DFT results

Within DFT (PBE), MgH2P2O5 in I41 is found to have an energy of formation of -1.82 eV per atom.

Within r2SCAN meta-GGA, monoclinic Cu1 Mn5 Na4 O10 in C2/m is found to have a density of 4.51 g/cm³, an energy above competing phases of 50 meV/atom and a cohesive energy of 4.55 eV/atom.

NaCuZrS3 in Pnma was studied in r2SCAN meta-GGA, where its calculated band gap equals 0.79 eV. Experimentally, NaCuZrS3 (Cmcm) has a band gap of 1.4 eV (powder, diffuse reflectance).

SrAg2SiTe4 in I-42m was studied in HSEsol, where its calculated band gap equals 0.38 eV.

tetragonal As1 B2 Ru1 Zr4 in I4/mcm was studied in r2SCAN meta-GGA, where its energy of formation equals -0.88 eV per atom.

UO3 in P-1 was studied in r2SCAN+rVV10, where its energy above competing phases equals 69 meV/atom.

Within a learned potential, on a structure that the potential relaxed and DFT didn't, monoclinic C16 Cl6 Pd1 Rb4 in Cm is found to have a volume by a learned potential, on a structure that it relaxed and DFT didn't of 18.34 Å³ per atom, a formation energy by a learned potential, on a structure that it relaxed and DFT didn't of -0.722 eV per atom and an energy above rivals by a learned potential, on a structure that it relaxed and DFT didn't of 32 meV per atom.

Within r2SCAN+U, tetragonal Fe3 Na5 O8 in P4_32_12 is found to have a volume of 10.8 Å³ per atom.

tetragonal Br4 Cu1 Fe1 in P-42c was studied in r2SCAN+U, where its density equals 4.13 g/cm³ and its energy above competing phases equals 53 meV/atom.

Within derived from the RPA on formation and cohesion (on PBEsol's orbitals), orthorhombic Ni1 Si2 Y1 in Cmcm is found to have a heat of formation per weight by the RPA of 1.546 kJ/g.

CsKNaSb in P-3m1 was studied in DFT (PBE), where its density equals 3.05 g/cm³, its energy above competing phases equals -6 meV/atom and its cohesive energy equals 1.77 eV/atom.

Within r2SCAN meta-GGA, cubic Ba1 La1 Mn2 O6 in Fm-3m is found to have a net moment of 0.70 μB per atom. Experiment gives Ba1 La1 Mn2 O6 (A-site ordered perovskite, tetragonal, P4/mmm) a saturation moment per atom of 0.6 μB (in 5 T field, magnetization).